Within DFT (PBEsol), trigonal ordered Mg$_{0.5}$Zn$_{0.5}$O (space group P3m1) (+2% biaxial strain in the (0001) plane) is found to have a computed lowest direct bandgap of 1.718 eV. As measured, Mg0.5Zn0.5O (alloy, P63mc) has a band gap of 4.5 eV (film).